Li2Ga2AlGe in P1, no. 1 by DFT-PBE (remark: doubtful: it includes the strain energy of another functional's geometry) → E_form -0.21 eV atom⁻¹
O2-LiCoO2 in P63mc by DFT-PBEsol → E_form -1.56 eV atom⁻¹ [experiment: LiCoO2 (R-3m): formation enthalpy -678.1 kJ/mol (powder, 298 K, high-temperature oxide melt drop solution calorimetry)]
VSnS2Se2 in Pm, no. 6 by PET-OMat-S (machine-learned potential) (remark: doubtful: it includes the strain energy of another functional's geometry) → E_form -0.46 eV atom⁻¹
RbSb2S4 in P-1, no. 2 by rSCAN (remark: doubtful: it includes the strain energy of another functional's geometry) → E_form -0.61 eV atom⁻¹
TiMo in Cmme, no. 67 by PET-OMat-S (machine-learned potential) → E_form -0.02 eV atom⁻¹
PtTe in R-3m, no. 166 by PET-OMat-S (machine-learned potential) (remark: doubtful: it includes the strain energy of another functional's geometry) → E_form -0.34 eV atom⁻¹
BaLu2Zr in P-6m2, no. 187 by PET-OMAD-S (machine-learned potential) → E_form 0.24 eV atom⁻¹
rutile TiO2 in P42/mnm by vdW-DF (remark: doubtful: it includes the strain energy of another functional's geometry) → E_form -3.28 eV atom⁻¹ [experiment: formation enthalpy -943.9 kJ/mol (298 K, CODATA review of thermochemical data)]
Mg3Cu2Ag3 in C222, no. 21 by DFT (LDA) → E_form -0.12 eV atom⁻¹
LaSbO4 in Pbcn, no. 60 by PBE+D3 → E_form -2.30 eV atom⁻¹
FeSi-type OsSi by DFT (r2SCAN) → E_form -0.38 eV atom⁻¹ [experiment: formation enthalpy -65.2 kJ/mol (298 K)]
CuAgO in Cmme by DFT-PBE → E_form -0.27 eV atom⁻¹